First-principles data

formula  symmetry  theory  bulk modulus K [GPa]  experiment
MoNi2Al  Fm-3m  PBE  197  -
ordered GaTe0.5Se0.25S0.25  P3m1  MACE-MPA-0+D3(BJ) (machine-learned potential)  33  -
ordered CuS0.5Se0.5  P3m1  PET-MAD-S 1.6 (machine-learned potential)  85  -
S3 Sb2  R-3m  LDA  51  S3 Sb2 (Pnma): bulk modulus = 27.2 GPa (300 K, synchrotron powder XRD)